Simulation summary

TASK gives SnLi2Se2Te (#36) (at 0.5 GPa) a computed minimum direct energy gap of 2.594 eV.
B1WC predicts that Ga2TeS (P-3m1) has a computed minimum direct energy gap of 0.808 eV.
N12-SX predicts that CdAuKS2 (#13) (on the lattice of KAuCdSe2) has a computed minimum direct energy gap of 3.334 eV.
HSE06+D3(BJ) gives C10H4Cl4N2O2 (C2/c) (at 1.5 GPa) a computed minimum direct energy gap of 3.644 eV.
GW (G0W0@r2SCAN) gives ZrHf2Sr2O8 (#12) a computed minimum direct energy gap of 6.496 eV.
GGA-PBEsol gives CuMgKS2 (#13) a computed minimum direct energy gap of 2.453 eV.
HSE gives SnZnRb2Te4 (#121) (-1% uniaxial strain along [001]) a computed minimum direct energy gap of 1.929 eV, a harmonic average of the effective mass of holes over crystal directions of 0.679 m0, an E_strained − E_unstrained of 0.569 meV/atom and a uniaxial stress (tension positive) of -0.477 GPa.
r²SCAN predicts that AuAgLi8Br6 (#71) has a computed minimum direct energy gap of 1.184 eV.
HSE06@PBE gives Ag3AsSe3 (#161) (-0.75% biaxial strain in the (0001) plane) a computed minimum direct energy gap of 1.885 eV.
Experimentally, unstrained SnTe (NaCl type, Fm-3m) has a band gap of 0.18 eV (at L). HSE predicts that SnTe (#62) (+0.5% uniaxial strain along [010]) has a computed minimum direct energy gap of 0.945 eV.
DSH gives TiSHBr (#160) (on the lattice of TiSHCl) a computed minimum direct energy gap of 2.565 eV and an optical transition energy (median) of 5.546 eV.
Measurements on unstrained SiO2 (P42/mnm) find an optical gap of 8.75 eV (single crystal, 290 K, optical absorption threshold). HSE06@PBE predicts that SiO2 (#180) (+1.6% uniaxial strain along [0001], other dimensions held) has a computed minimum direct energy gap of 7.617 eV.
HSE gives Mg2Zn4Se5Te (Cm) a computed minimum direct energy gap of 2.047 eV.
HSE06+D3 gives GaScCl6 (#5) a computed minimum direct energy gap of 4.882 eV and an optical transition energy (median) of 10.26 eV.
HSE06+D3(BJ) predicts that C7H5NS5 (P-1) (-1.5% uniaxial strain along [100]) has a computed minimum direct energy gap of 1.992 eV.
In the lab, Ba0.25Sr0.75TiO3 (alloy, Pm-3m) shows a band gap of 3.4 eV (film, UV-vis spectrophotometry). HSE predicts that Ti4Sr3BaO12 (#38) has a computed minimum direct energy gap of 3.232 eV.
r2SCAN0 gives RbCdCl2Br (P4/mmm) (+2% uniaxial strain along [001]) a computed minimum direct energy gap of 4.421 eV, an E_strained − E_unstrained of 1.574 meV/atom and a uniaxial stress (tension positive) of 0.935 GPa.
Measurements on unstrained TiO2 (anatase, I41/amd) find a smallest direct gap of 3.5 eV. r²SCAN predicts that baddeleyite-type TiO2 (#14) (+3% uniaxial strain along [010]) has a computed minimum direct energy gap of 2.669 eV.
HSE gives SnAuLuS3 (#63) a computed minimum direct energy gap of 1.590 eV.
HSE gives delafossite AlAgO2 (#166) (-2.4% uniaxial strain along [1-100], other dimensions held) a computed minimum direct energy gap of 4.137 eV, an E_strained − E_unstrained of 6.726 meV/atom and a uniaxial stress (tension positive) of -8.035 GPa.
TASK gives K2TaNbO6 (Cm) (+2% uniaxial strain along [001], other dimensions held) a computed minimum direct energy gap of 3.591 eV.
HSE predicts that LiNa2SbS4 (#82) has a computed minimum direct energy gap of 3.302 eV and a harmonic average of the effective mass of holes over crystal directions of 1.433 m0.
PBEsol0 predicts that 4H-Ge has a computed minimum direct energy gap of 1.063 eV.
r2SCAN+D3(BJ) gives C12H10Cl2ZnN2O4 (#2) (on the lattice of C12H10Cl2HgN2O4) a computed minimum direct energy gap of 2.973 eV.